Computed values

jadeite (NaAlSi$_2$O$_6$) was studied in PBE, where its mean atomic volume equals 10.5 A^3/atom. When it is measured, the volume is 10.02 Å³/atom (64 K, diffraction). Within SevenNet-l3i5 (machine-learned potential), a (001) slab of TiO$_2$(B) [C2/m] (thickness t = 12.7 Å) is found to have a surface energy per unit area of 0.43 J/m². Experiment gives TiO2 (rutile, P42/mnm) a mean surface energy of 2.2 J/m² (calorimetry). A (110) film of ScAlN2 (about 8 Å thick ({100} on the underlying cubic axes), with Ga for the outermost Sc) was studied in LDA, where its electron affinity χ equals 3.99 eV. rock-salt ScN [Fm$\bar{3}$m] was studied in rSCAN, where its calculated widest band gap in the vicinity of the Fermi level equals 0.347 eV and its calculated ε(lowest unoccupied) − ε(highest occupied) equals 0.347 eV. As measured, it has a band gap of 0.9 eV. Within PBEsol, a neutral missing Al atom (v$_{Al}$) (site 3 of 3) in triclinic ordered Ga$_{0.25}$Al$_{0.75}$As [P1] (32-atom supercell, referenced to the pure elements) is found to have an E$_{form}$ of 3.91 eV. Within LDA, the (010) surface of FeNiB2 [Amm2] (5.6 Å film) is found to have a mean NN distance of 1.893 Å, a film thickness (nucleus to nucleus) of 4.104 Å and a smallest interatomic separation of 1.756 Å. Within PBEsol, a neutral missing K atom (v$_{K}$) in perovskite KMgF$_3$ (40-atom supercell, referenced to the pure elements) (remark: doubtful) is found to have an E$_{form}$ of 6.57 eV. Within rVV10, a (100) slab of tetragonal LaCuOSe [P4/nmm] (thickness t = 4.1 Å) is found to have an electron affinity χ of 3.22 eV.